Computed values

Task: estimate the GGA-PBEsol result for BaCu3O4 [Cmmm] (under uniaxial strain of +1.5% in the [001] direction).
Answer: average volume per atom 14.9 Å³ per atom
When unstrained BaCu3O4 (Cmmm) is measured, the volume is 14.97 Å³/atom (diffraction).

Q: What does r2SCAN+D3(BJ) give for InGa3Te2Se2 [R3m]?
A: The average volume per atom is 28.5 Å³ per atom.

Q: What does r2SCAN meta-GGA give for Ga2PN [P4/mmm] (+2.4% (001) biaxial strain)?
A: The average volume per atom is 13.8 Å³ per atom.

Task: estimate the GGA-PBEsol result for Nb3Au2 [I4/mmm] (under uniaxial strain of -1.5% in the [100] direction).
Answer: average volume per atom 17.2 Å³ per atom
Experimentally, unstrained Nb3Au2 (I4/mmm) has a volume of 17.34 Å³/atom (diffraction).

Q: What does DFT-LDA give for TiTaMo4 [Cmmm]?
A: The average volume per atom is 15.4 Å³ per atom.

Task: estimate the PET-OMat-S (machine-learned potential) result for Mg2Zn2S3Se [P3m1] (under uniaxial strain of +2% in the [11-20] direction).
Answer: average volume per atom 22.7 Å³ per atom

Q: What does DFT-LDA give for quaternary Heusler CrFeCoGa [F-43m]?
A: The average volume per atom is 10.8 Å³ per atom.

Task: estimate the MACE-MPA-0+D3(BJ) (machine-learned potential) result for CsRb3Au2Bi2 [Pm].
Answer: average volume per atom 39.1 Å³ per atom

Q: What does GGA-PBEsol give for AuCu [Pmmn]?
A: The average volume per atom is 14.3 Å³ per atom.
In experiments on AuCu (P4/mmm), the volume is 14.39 Å³/atom (diffraction).

Q: What does WC give for Ti2PtPdGa2 [P-6m2] (at 4 GPa)?
A: The average volume per atom is 14.6 Å³ per atom.

Task: estimate the PET-MAD-S 1.6 (machine-learned potential) result for HfNb3C2N2 [Pmmm].
Answer: average volume per atom 11.3 Å³ per atom

Task: estimate the r2SCAN+SOC result for Fr2ZnF5 [P4/mmm] (under uniaxial strain of +2% in the [110] direction).
Answer: average volume per atom 22.8 Å³ per atom

Task: estimate the HSEsol result for HfAu2CuZn2 [C2/m].
Answer: average volume per atom 16.0 Å³ per atom

Task: estimate the N12 result for Cu3Sn2Pb [R32].
Answer: average volume per atom 19.1 Å³ per atom

Task: estimate the HSE06 hybrid DFT result for Bi4S3O4 [Amm2].
Answer: average volume per atom 18.6 Å³ per atom

Q: What does HISS give for lead diselenide [Pa-3]?
A: The average volume per atom is 31.2 Å³ per atom.

Task: estimate the HSE06 hybrid DFT result for InGa3P2Bi2 [Amm2].
Answer: average volume per atom 27.1 Å³ per atom

Q: What does MACE-MPA-0+D3(BJ) (machine-learned potential) give for MgSnO3 [Cmcm]?
A: The average volume per atom is 10.9 Å³ per atom.

Q: What does GGA-PBEsol give for In2Al2N3As [Pmm2]?
A: The average volume per atom is 15.3 Å³ per atom.

Q: What does r2SCAN+rVV10 give for NiAuSn2 [P-3m1]?
A: The average volume per atom is 19.3 Å³ per atom.

Task: estimate the GGA-PBEsol result for Ga3AlP2As2 [Fmm2].
Answer: average volume per atom 21.4 Å³ per atom

Task: estimate the OFR2 result for hexagonal molybdenum monophosphide (+1% (0001) biaxial strain).
Answer: average volume per atom 14.5 Å³ per atom
In experiments on unstrained MoP (P-6m2), the volume is 14.35 Å³/atom (diffraction).

Task: estimate the HSE06+D3(BJ) result for Zr2TiS3H3Br3 [Cm].
Answer: average volume per atom 16.2 Å³ per atom

Task: estimate the PBEsol+D3(BJ) result for BaLaS2F [P4/nmm] (+1% (100) biaxial strain).
Answer: average volume per atom 24.8 Å³ per atom